First-principles data

Experiment gives BP (zinc blende, F-43m) at ambient pressure a highest zone-centre phonon of 794 cm⁻¹ (300 K, Raman scattering).
Task: estimate the vdW-DF-cx result for wurtzite BP (pressure: 1.5 GPa) (remark: without LO-TO splitting).
Answer: highest-frequency Γ mode without LO–TO splitting 820 cm⁻¹

Task: estimate the GW (G0W0@PBE) result for InAl2P2As (I-4m2, no. 119).
Answer: calculated minimum direct band gap 2.472 eV

Experiment gives unstrained ZrMo2 (Fd-3m) a volume of 18.15 Å³/atom (diffraction).
Q: What does PBE give for cubic Laves phase ZrMo2 (under biaxial strain of -1.2% in the (001) plane)?
A: The V/N is 18.2 A^3/atom.

Q: What does GLLB-SC give for InAl2BN4 (P-42m) (-2% uniaxial strain along [001])?
A: The hole eff. mass (directional harmonic avg.) is 0.577 mₑ.

Experiment gives InAs (F-43m) a shear modulus of 28 GPa, a Young's modulus of 74 GPa, a C11 of 83 GPa, a C12 of 46.4 GPa (cubic), a C44 of 39.59 GPa and a Poisson's ratio of 0.282 (isotropic average of measured elastic constants).
Q: What does PBEsol give for InAs?
A: The Hill shear modulus is 26.52 GPa, the Young's modulus (Voigt–Reuss–Hill average) is 68.72 GPa, the second-order elastic constant C11 is 78.95 GPa, the second-order elastic constant C12 is 44.65 GPa, the second-order elastic constant C44 is 35.51 GPa and the polycrystalline Poisson's ratio ν (Hill average) is 0.296.

Q: What does PBEsol give for zinc-blende GaAs (F-43m) (+2.4% uniaxial strain along [110])?
A: The lowest zone-center optical phonon frequency (negative if imaginary) is 255.5 cm⁻¹.

Q: What does LDA give for LuNi2Sn (Fm-3m) (on the lattice of LuPd2Sn)?
A: The net spin moment is 0.00 μB per atom.

Q: What does LDA give for CoPtNiAl3 (P4mm, no. 99) (remark: doubtful: it includes the strain energy of another functional's geometry)?
A: The enthalpy of formation is -0.76 eV per atom.

In the lab, AuCu3 (Pm-3m) at ambient pressure shows a C12 of 138.3 GPa (single crystal). In the lab, AuCu3 (fcc, Fm-3m) at ambient pressure shows a Young's modulus of 114.74 GPa (polycrystal). In the lab, AuCu3 (fcc, Pm-3m) at ambient pressure shows a C11 of 190.7 GPa (single crystal, ordered) and a C44 of 66.3 GPa (single crystal, ordered).
Q: What does PBEsol give for L12 AuCu3 (pressure: 8 GPa)?
A: The density of electronic states g(E) within roughly 0.2 eV on either side of the Fermi level is 0.268 states/eV per atom, the Hill shear modulus is 67.52 GPa, the Young's modulus (Voigt–Reuss–Hill average) is 183.3 GPa, the second-order elastic constant C11 is 265.9 GPa, the second-order elastic constant C12 is 189.3 GPa and the second-order elastic constant C44 is 98.62 GPa.

Q: What does PET-MAD-S 1.6 (machine-learned potential) give for rutile RhO2 (under biaxial strain of -3% in the (110) plane)?
A: The V/N is 9.9 A^3/atom.

Task: estimate the PET-MAD-S 1.6 (machine-learned potential) result for TaNbC2 (P4/mmm, no. 123).
Answer: lowest zone-center optical phonon frequency (negative if imaginary) 28.82 cm⁻¹

Task: estimate the PBEsol result for ScAl2N3 (I-4m2, no. 119).
Answer: Hill shear modulus 69.59 GPa, Young's modulus (Voigt–Reuss–Hill average) 184.8 GPa, second-order elastic constant C11 329.3 GPa, second-order elastic constant C12 57.49 GPa and second-order elastic constant C13 148.8 GPa

Q: What does PBEsol give for ZrNbMo2 (Fm-3m, no. 225) (remark: doubtful)?
A: The density of electronic states g(E) within roughly 0.2 eV on either side of the Fermi level is 1.051 states/eV per atom.

Q: What does PET-OMAD-S (machine-learned potential) give for In2AlAs3 (P3m1, no. 156)?
A: The Hill shear modulus is 27.68 GPa, the Young's modulus (Voigt–Reuss–Hill average) is 71.48 GPa, the second-order elastic constant C11 is 99.77 GPa, the second-order elastic constant C12 is 38.49 GPa, the second-order elastic constant C13 is 32.03 GPa and the second-order elastic constant C33 is 109.4 GPa.

In experiments on PtSn (P63/mmc), the band gap is 0 eV (B8_1, a metal, no gap).
Q: What does LDA give for niggliite (PtSn)?
A: The calculated band gap E_g is 0.00 eV.

Task: estimate the r2SCAN result for rock-salt ScSb (Fm-3m, no. 225) (pressure: 3 GPa).
Answer: density of electronic states g(E) within roughly 0.2 eV on either side of the Fermi level 0.147 states/eV per atom, orientationally averaged unscreened plasma frequency 2.841 eV and ρ × λ (directional average) 44.58 10⁻¹⁶ Ω m²

Q: What does PBE give for Ti2O3 (P-3m1, no. 164)?
A: The density of electronic states g(E) within roughly 0.2 eV on either side of the Fermi level is 0.462 states/eV per atom.

Task: estimate the PBE result for TiTaAg2 (P-6m2) (remark: doubtful).
Answer: avg. Fermi velocity v_F 2.799 10⁵ m/s

As measured, NaI (Fm-3m) has a band gap of 5.9 eV (300 K, Tl-activated scintillator).
Task: estimate the GW (G0W0@PBE) result for B1 NaI.
Answer: calculated band gap E_g 5.77 eV

When AgCd (Pm-3m) at ambient pressure is measured, the volume is 18.46 Å³/atom (diffraction).
Task: estimate the PBE result for AgCd (Pm-3m, no. 221) (pressure: 1.5 GPa).
Answer: V/N 19.0 A^3/atom

Task: estimate the MACE-MPA-0 (machine-learned potential) result for TiAgAl (I4mm, no. 107).
Answer: lowest zone-center optical phonon frequency (negative if imaginary) 123.9 cm⁻¹

Task: estimate the r2SCAN result for BaCa3S4 (Pm-3m, no. 221).
Answer: calculated band gap E_g 2.38 eV

Experiment gives unstrained GaN (wurtzite, P63mc) a band gap of 3.4 eV (at Γ).
Q: What does PBE+rVV10L give for GaN ([0001] axis strained uniaxially by -2%)?
A: The calculated minimum direct band gap is 1.789 eV.

Q: What does EAM (force field) give for TiCuAl2 (P-6m2, no. 187)?
A: The lowest zone-center optical phonon frequency (negative if imaginary) is 66.44 cm⁻¹.